First-principles data

[SevenNet-0 (machine-learned potential)] GeInSbSe4 (space group I-4m2): V/N = 26.4 Å^3/atom
[DFT (PBE)] CuRhP (space group P-62m), on the lattice of CuCoP: electronic density of states near the Fermi level (within about 0.2 eV) = 0.459 states/eV per atom
[DFT (PBEsol)] Cd4ZnHgTe6 (space group Pm), +0.75% uniaxial strain along [010]: theoretical direct band gap = 0.366 eV
[DFT (PBEsol)] zinc-blende Si0.5Ge0.5, +3.6% biaxial strain in the (110) plane: theoretical density = 3.721 g/cm³, average nearest-neighbour interatomic distance = 2.423 angstrom, minimum first-shell distance around Si = 2.423 angstrom, maximum first-shell bond length around silicon = 2.467 angstrom, perpendicular strain ε⊥ along the (110) normal = -1.386 %
[rigid-ion Morse (force field)] ilmenite-type MnGeO3, -1% uniaxial strain along [0001]: elastic strain energy = 0.774 meV atom⁻¹, uniaxial stress σ (positive in tension) = -2.361 GPa
[DFT (PBEsol)] MnFePd6 (space group Fm-3m), on the lattice of MnFeNi6 (remark: doubtful): spin polarisation of the electronic states near the Fermi level = 4.25 %
[DFT (PBEsol)] Pd2In3 (space group P-3m1): length of lattice vector a = 4.529 angstrom, c lattice constant = 5.527 angstrom, theoretical density = 9.425 g/cm³, average nearest-neighbour interatomic distance = 2.741 angstrom [measured: a = 4.537, c = 5.508 Å]
[Stillinger-Weber (force field)] ordered Cd0.25Zn0.75S (space group P3m1), +0.8% uniaxial strain along [0001]: elastic strain energy = 0.373 meV atom⁻¹, uniaxial stress σ (positive in tension) = 0.702 GPa